Simulation summary

MACE-MPA-0 (machine-learned potential) gives Pb5Zr3Sn2O15 [R3m] an energy of formation of -2.2 eV per atom.
MACE-MPA-0 (machine-learned potential) gives Sn2Si5Ge [P3m1] (+1% uniaxial strain along [11-20]) a volume of 24 Å³ per atom.
PBE+D3(BJ) predicts that HfZrS4 [C2/m] has a lattice constant a of 13.07 Å, a lattice constant b of 3.617 Å, a lattice constant c of 6.262 Å, a density of 5.087 g/cm³, a mean distance to the nearest neighbour of 2.539 Å and a β of the conventional cell of 118.6 °.
DFT-PBE predicts that trigonal NbSiC₂ [No. 156] (uniaxial [11̄00] strain of +0.75%) has a density of states within about 0.2 eV of the Fermi level of 0.231 states/eV per atom.
HSE06+D3(BJ) predicts that B1 CdS (remark: doubtful: it includes the strain energy of another functional's geometry) has an energy relative to the zinc blende structure of 48.04 meV/atom.
DFT-r2SCAN gives monoclinic Ta₈CN₇ [No. 6] (uniaxial [100] strain of -3%) a density of states within about 0.4 eV of the Fermi level of 0.240 states/eV per atom, an energy relative to the unstrained cell of 10.19 meV/atom and a uniaxial stress, positive in tension of -7.958 GPa.
DFT-PBEsol gives orthorhombic CaCdZn₂O₄ [No. 38] (biaxial ε∥ = +1.5%, (010) plane) a lattice constant a of 3.486 Å, a lattice constant b of 7.757 Å, a lattice constant c of 8.787 Å, a density of 4.854 g/cm³, a mean distance to the nearest neighbour of 2.035 Å and a shortest distance from Zn to its first shell of neighbours of 1.981 Å.
PBE+U gives orthorhombic Eu₂Ir₃Ga₉ [No. 63] an energy of formation of -0.6 eV per atom.
PET-OMAD-S (machine-learned potential) gives monoclinic Sr₄ScNbSe₈ [No. 12] (external pressure of 6 GPa) a volume of 25 Å³ per atom.
PBEsol+U gives tetragonal BaSrTi₂O₆ [No. 123] (external pressure of 3 GPa) (remark: doubtful) a hole mass (harmonic mean over directions) of 1.095 m_e.
DFT-PBE gives rhombohedral ordered SnS₀.₅Se₀.₅ [No. 166] a lattice constant a of 4.211 Å, a lattice constant c of 20.61 Å, a density of 5.483 g/cm³, a mean distance to the nearest neighbour of 2.957 Å, a shortest distance from Se to its first shell of neighbours of 3.018 Å and a longest distance from Se to its first shell of neighbours of 3.018 Å.
DFT-PBE predicts that a 2D sheet of CdO (in-plane εxx = εyy = -2.4%) has a mean distance to the nearest neighbour of 2.219 Å, a height between the outermost atoms of 0.768 Å, a shortest distance from Cd to its first shell of neighbours of 2.219 Å and a longest distance from Cd to its first shell of neighbours of 2.219 Å.
DFT-PBEsol gives rhombohedral Cu₆Zn [No. 166] (biaxial ε∥ = +1.5%, (0001) plane) a density of states within about 0.2 eV of the Fermi level of 0.285 states/eV per atom, an energy relative to the unstrained cell of 4.101 meV/atom and a mean in-plane stress, positive in tension of 4.015 GPa.
DFT-PBEsol gives a 2D sheet of In₈Te₂Se₅S a hole mass (harmonic mean over directions) of 0.272 m_e.
DFT-HSE06 predicts that Pb2ScTaO6 [P4/mmm] has a theoretical smallest direct gap of 3.169 eV.
DFT-r2SCAN predicts that B20 CoSi has a bulk modulus of 247 GPa. In the lab, it shows a bulk modulus of 207 GPa.
MACE-MPA-0 (machine-learned potential) predicts that tetragonal Cd₂InPO₂ [No. 139] has an energy of formation of -0.6 eV per atom.
DFT-PBE gives Mg2SnSiO6 [R3] a mean electron mass of 0.37 electron masses.
WC gives cubic LaMnO₃ [No. 221] a density of states within about 0.2 eV of the Fermi level of 0.233 states/eV per atom, a spin polarisation near the Fermi level of -26.86 % and a largest spin moment on one atom of 2.827 μB. Measurements on LaMnO3 (orthorhombic perovskite, Pnma) find an ordered moment of 3.87 μB (powder, for Mn, earlier experiment).
DFT-PBEsol gives a 2D sheet of In₅GaSe₆ (in-plane εxx = εyy = -0.75%) (remark: doubtful) an ionization potential of 6.0 eV.
GFN1-xTB (tight binding) predicts that Si3Ge2Sn [P3m1] (+2% uniaxial strain along [1-100]) has an energy relative to the unstrained cell of 2.720 meV/atom and a uniaxial stress, positive in tension of 1.790 GPa.
DFT-PBE predicts that rhombohedral Mg₇Tb₁₃Co₄ [No. 160] (remark: 4f levels left out) has a theoretical gap between filled and empty bands at the mesh's k-points, which can be wider than the band gap (0 if under 0.1 eV) of 0.00 eV.
DFT (LDA) gives orthorhombic Ge₂SbS₂I₃ [No. 63] (external pressure of 0.5 GPa) a mean electron mass of 0.21 electron masses.
DFT-HSE06 gives cubic Ga₄PN₃ [No. 215] a theoretical band gap of 0.7 eV.
DFT (LDA) predicts that monoclinic Ag₂TaNbO₆ [No. 5] (remark: doubtful: it includes the strain energy of another functional's geometry) has an energy of formation of -2.2 eV per atom.
DFT-r2SCAN predicts that cubic K₂TaNbO₆ [No. 225] (remark: without LO-TO splitting) has a top optical phonon of 911 cm⁻¹.
DFT-PBE predicts that monoclinic In₂GaN₃ [No. 8] (remark: doubtful: the gap is so narrow that the bands may be crossed or inverted) has a theoretical smallest direct gap of 0.070 eV.
WC predicts that monoclinic Pb₆CdZnSe₈ [No. 10] (remark: doubtful: it includes the strain energy of another functional's geometry) has an energy of formation of -0.5 eV per atom.
DFT (LDA) predicts that rock-salt CdSe has a Poisson's ratio (Hill average) of 0.301, a longitudinal speed of sound in a polycrystal of 4.229 km/s, a transverse speed of sound in a polycrystal of 2.257 km/s and an elastic Debye temperature of 268.1 K. In the lab, CdSe (P63mc) shows a Poisson's ratio of 0.37, a longitudinal speed of sound of 3.57 km/s (single crystal, low temperature, resonant Brillouin scattering), a transverse speed of sound of 1.54 km/s (single crystal, 300 K, piezoelectrically active shear mode) and a Debye temperature of 182 K.
MACE-MPA-0 (machine-learned potential) gives mu-Ta₆Co₇ ([112̄0]–[11̄00] shear strain: +2.25%) an energy relative to the unstrained cell of 1.755 meV/atom and a shear stress of 1.821 GPa.
DFT-PBE predicts that trigonal ordered Cd₀.₅Zn₀.₅Se [No. 156] has a bulk modulus of 48 GPa.
DFT-r2SCAN predicts that Mg3SeTe2 [Imm2] has a hole mass (harmonic mean over directions) of 0.769 m_e.